Simulation summary

Calculations on a neutral H vacancy in H6Cu3ZnO6Cl2 in P-3m1 (36-atom cell, from the pure elements) with DFT-HSE06 (remark: doubtful: it includes the strain energy of another functional's geometry) yield an energy of formation of 3.16 eV.

Calculations on a 2D form of Sn4PtS8Se2 in Cm, no. 8 (1L) with r2SCAN+D3(BJ)-ATM yield an E_f of -0.49 eV atom⁻¹.

Calculations on copper replacing silver in AuAg2 in I4/mmm, no. 139 (1/18 substitution) with PET-OMat-S (machine-learned potential) yield a ΔE_sub of 0.30 eV.

Calculations on the Ag3PSe4 (1 0 0) surface in Pmn2_1, no. 31 (3.9 Å thick) with HLE17 yield an electron affinity χ of 4.93 eV.

Calculations on Si substituting for Bi in Ti3Bi in Pm-3n (1 in 8) with SCAN yield a DOS near EF (about ±0.4 eV) of 1.318 states/eV per atom.

Calculations on S substituting for Se (next to 1 Ga and 3 Zn) in AgZn2GaSe4 in Pm (1 in 16) with DFT-HSE06 yield a ΔE_sub of 0.02 eV.

Calculations on beryllium replacing magnesium in wurtzite MgTe in P6_3mc, no. 186 (with 12.5% beryllium) with DD-RSH-CAM yield a calculated largest energy gap near the Fermi level of 3.529 eV and a calculated HOMO-LUMO gap of 3.529 eV. In the lab, undoped MgTe (β, wurtzite, P63mc) shows a band gap of 3.49 eV (direct).

With DFT-r2SCAN, we obtain for ZrNbMo in Imma, no. 74 a DOS near EF (about ±0.4 eV) of 1.048 states/eV per atom.

Calculations on La3Zn8GaIn3 in P1, no. 1 (dopants close together) with DFT-r2SCAN yield a DOS near EF (about ±0.4 eV) of 0.389 states/eV per atom.

With DFT-HSE06, we obtain for Ag7Cu in Cmmm (remark: doubtful: it includes the strain energy of another functional's geometry) an E_f of 0.03 eV atom⁻¹.

Calculations on Pb substituting for Na in CsNa2H3 in Immm (1 in 18) with AM05 (remark: doubtful: it includes the strain energy of another functional's geometry) yield a ΔE_sub of 2.09 eV.

With r2SCAN+SOC, we obtain for the (010) surface of TiTaAl4 in Cmcm (12.2 Å film) (remark: doubtful) a DOS near EF (about ±0.2 eV) of 0.387 states/eV per atom.

With HSE06+D3(BJ), we obtain for beta-InSe a calculated largest energy gap near the Fermi level of 1.251 eV and a calculated HOMO-LUMO gap of 1.251 eV. In the lab, it shows a band gap of 1.27 eV (300 K, optical absorption).

With DFT-PBEsol, we obtain for sulfur replacing oxygen in CdO in Fm-3m, no. 225 (1/16 substitution) a DOS near EF (about ±0.4 eV) of 0.202 states/eV per atom.

Calculations on Hg2Zn3Se4Te in Imm2, no. 44 with GAM (remark: doubtful: it includes the strain energy of another functional's geometry) yield an E_f of -0.26 eV atom⁻¹.

Calculations on a neutral In vacancy in La3In4Ge in I4/mcm (32-atom cell, from the pure elements) with DFT-PBEsol yield an energy of formation of 1.49 eV.

Calculations on the neutral hydrogen interstitial in Ti2NbSi6 in C222, no. 21 (36-atom cell, μi = μi(pure element)) with MS-PBEl (remark: doubtful: it includes the strain energy of another functional's geometry) yield an energy of formation of 0.32 eV.

With DFT-r2SCAN, we obtain for WRuNi2Si5 in C2 a DOS near EF (about ±0.4 eV) of 0.326 states/eV per atom.

With DFT-r2SCAN, we obtain for the NbRhCoGa (1 1 0) surface in F-43m, no. 216 (10.7 Å thick) (remark: doubtful) a work function φ of 4.49 eV.

With DFT-r2SCAN, we obtain for a neutral selenium-on-tungsten antisite in WVS3Se in Imm2, no. 44 (24-atom cell, μi = μi(pure element)) (remark: doubtful: it includes the strain energy of another functional's geometry) an energy of formation of 6.45 eV.

With PET-OMat-S (machine-learned potential), we obtain for a neutral zirconium vacancy (site 2 of 2) in CaZr3N4 in P6_3/mmc, no. 194 (48-atom cell, μi = μi(pure element)) an energy of formation of 4.45 eV.

With DFT-r2SCAN, we obtain for the Au2Al (1 1 0) surface in Fm-3m, no. 225 (4.2 Å thick) an average nearest-neighbor distance of 2.556 angstrom, a film thickness (nucleus to nucleus) of 2.394 angstrom and a shortest interatomic distance of 2.556 angstrom.

With r2SCAN+rVV10, we obtain for ruthenium replacing iron (site 3 of 3) in Fe3PdNi4 in Pmma, no. 51 (1/12 substitution) a DOS near EF (about ±0.4 eV) of 0.668 states/eV per atom, an electron spin polarization in an energy window around EF of -54.89 %, a cell spin magnetic moment of 47.13 μB and a max. atomic spin moment ms of 3.193 μB.

With DFT-HSE06, we obtain for a neutral hydrogen vacancy in TbC3O6H3 in R3m, no. 160 (26-atom host supercell) a cell spin magnetic moment of 11 μB and a max. atomic spin moment ms of 5.936 μB.

With PET-OMat-S (machine-learned potential), we obtain for CaPtP in Pmc2_1, no. 26 an E_f of -1.12 eV atom⁻¹.

Calculations on scandium replacing tantalum in TaS2 in R-3m, no. 166 (1/8 substitution) with rVV10 yield a unit cell dimension a of 3.449 angstrom, a c-axis lattice parameter of 35.81 angstrom, an avg. dopant–NN distance (6 neighbors) of 2.537 angstrom and a ΔV_atom/V_atom of 1.528 %.

Calculations on a neutral platinum-on-niobium antisite in Nb2Mn3Pt in R-3m, no. 166 (24-atom host supercell) with DFT-PBEsol yield a DOS near EF (about ±0.4 eV) of 1.138 states/eV per atom.

Calculations on Ru in Fm-3m, no. 225 with r2SCAN+rVV10 yield a DOS near EF (about ±0.4 eV) of 1.002 states/eV per atom.

With DFT-PBEsol, we obtain for In4Al4PNAs6 in I-42m, no. 121 an average volume per atom of 23.3 Å³/atom.

With DFT-HSE06, we obtain for the Cu2Al (11-20) surface in P-3m1, no. 164 (8.2 Å thick) (remark: doubtful) a DOS near EF (about ±0.2 eV) of 0.324 states/eV per atom.

Calculations on gold replacing nickel in HfPt2Ni in P4/mmm, no. 123 (with 12.5% gold) with DFT-r2SCAN yield a DOS near EF (about ±0.4 eV) of 0.392 states/eV per atom.

With DFT-PBEsol, we obtain for aluminum replacing cobalt in Co4PdSe8 in I-4m2, no. 119 (1/8 substitution) a DOS near EF (about ±0.4 eV) of 0.615 states/eV per atom.